monoclinic Mo3Ag2 (C2/m), (100) face, 13.6 Å thick film
functional: LDA
computed band gap: 0.0 eV

HfZrTi2Ge4Si4 (C222)
functional: PET-OMAD-S (machine-learned potential)
transverse speed of sound in a polycrystal: 3.591 km/s
elastic Debye temperature: 471.4 K

zinc-blende ZnS, (110) face, 17.1 Å thick film
functional: PBEsol
ionization potential: 6.0 eV
experiment: ionisation energy = 7.5 eV ((110) face, photoemission)

tetragonal YTaO4 (I-4m2), neutral Va_O (next to 2 Ta), 30 atoms per supercell
functional: PBEsol
computed widest gap near the Fermi level: 2.913 eV
computed gap between filled and empty levels: 0.000 eV
experiment: undoped YTaO4 (phase not stated): optical gap = 5.0 eV (luminescence excitation spectrum)